Calculated properties

We ran DFT (LDA) on the (11-20) face of AlAsInSb (P3m1, #156) (8.5 Å film) and found that its calculated Eg^dir is 1.343 eV.

We ran HSE06@PBE on the (100) surface of HfSnO4 (Cmmm) (10.1 Å film) and found that its calculated Eg^dir is 2.936 eV.

When AlP (cubic, F-43m) is measured, the smallest direct gap is 3.6 eV (4.2 K, at Γ point). When wurtzite aluminum phosphide is calculated with hybrid DFT (HSE06), the calculated Eg^dir is 3.167 eV.

We ran DFT (r2SCAN) on Al4AsSb3 (P-43m, #215) and found that its bulk modulus B0 is 60 GPa.

Experimentally, GeSe (Pnma) has an electron affinity of 4.27 eV (ionisation energy less the band gap). When a freestanding sheet of α-germanium selenide (3 layers) is calculated with DFT (PBEsol), the CBM depth below vacuum is 3.7 eV.

When rutile vanadium dioxide (P4_2/mnm, #136) is calculated with vdW-DF, the near-Fermi-level density of states (DOS, window half-width ≈ 0.2 eV) is 0.548 states/eV per atom, the spin polarisation near the Fermi level is 99.80 % and the maximum site-projected spin moment is 1.069 μ_B.

We ran DFT (PBE) on the (010) face of HZO (P2_1/m, #11) (7.1 Å film) and found that its CBM depth below vacuum is 2.3 eV.

When the neutral C interstitial (C_{i}) in Hf4N5Zr (R-3m, #166) (30-atom cell) is calculated with DFT (PBEsol), the near-Fermi-level density of states (DOS, window half-width ≈ 0.4 eV) is 0.281 states/eV per atom.

When a freestanding sheet of S3Sb4Te3 (Cm, #8) (1 layer) is calculated with PBE+D3(BJ), the average nearest-neighbour interatomic distance is 2.793 Å, the distance between the outermost atomic planes is 7.289 Å, the length of lattice vector a is 4.047 Å and the lattice parameter b is 6.963 Å.

As measured, bulk SiO2 (P42/mnm) has an optical gap of 8.75 eV (single crystal, 290 K, optical absorption threshold). When the (100) face of silica (I4_1/amd, #141) (5.3 Å film) is calculated with DFT (PBEsol), the calculated Eg^dir is 4.169 eV.

When the (11-20) face of As2MoNb (P-6m2, #187) (6.3 Å film) is calculated with SevenNet-l3i5 (machine-learned potential), the surface energy γ is 0.8 J/m^2.

When BAs (F-43m) is measured, the smallest direct gap is 4.12 eV (298 K, ellipsometry). When cubic BAs (F-43m) is calculated with PBE+D3(BJ), the calculated Eg^dir is 3.301 eV.

In the lab, CsPbI3 (Pnma) shows a volume of 47.46 Å³/atom (295 K, diffraction). We ran DFT (r2SCAN) on cubic cesium lead iodide and found that its volume per atom is 51 Å³/atom.

We ran DFT (PBE) on the (001) face of GaHg (P2_13, #198) (5.7 Å film) and found that its average nearest-neighbour interatomic distance is 2.830 Å, its vertical distance between the film's topmost and bottommost nuclei is 3.197 Å and its smallest interatomic separation is 2.814 Å.

When the (110) face of CO4Si (C222_1, #20) (13.5 Å film) is calculated with hybrid DFT (HSE06), the calculated band gap is 5.1 eV.

When GeSb2Se3SnTe2 (Cm, #8) is calculated with DFT (PBE), the volume per atom is 30 Å³/atom.

When the neutral B interstitial (B_{i}) in FeB-type hafnium monosilicide (32-atom cell, Si-rich) is calculated with DFT (PBE), the ΔEf is 1.8 eV.

Experiment gives Si0.5Ge0.5 (alloy, amorphous) an optical gap of 1.45 eV (film, hydrogenated a-Si,Ge:H, about 50 at.% Ge, glow discharge, Tauc plot). We ran PBE0@PBE on zinc-blende GeSi and found that its calculated band gap is 1.7 eV.

When a sheet of YOI (P4/nmm) (1 layer) is calculated with PBE+D3(BJ), the valence band maximum below the vacuum level is 6.2 eV.

We ran PBE+D3(BJ) on a neutral W interstitial (W_{i}) in MoSe4W (Pmma, #51) (24-atom cell) and found that its maximum displacement of a host atom from its unrelaxed position is 1.050 Å.

We ran DFT (PBE) on the (100) surface of HfO2 (P42/nmc) (8.9 Å film) and found that its valence band maximum below the vacuum level is 5.0 eV.

We ran DFT (PBE) on a freestanding sheet of Br3CdClMn and found that its total magnetic moment per atom is 0.8 μ_B/atom.

When hcp Ag (P63/mmc) is calculated with DFT (PBE) (remark: doubtful), the near-Fermi-level density of states (DOS, window half-width ≈ 0.4 eV) is 0.273 states/eV per atom.

When GeSiSn2 (C2/m, #12) is calculated with MACE-MPA-0 (machine-learned potential), the shear modulus (VRH average) is 21.27 GPa and the Young's modulus (Voigt–Reuss–Hill average) is 56.39 GPa.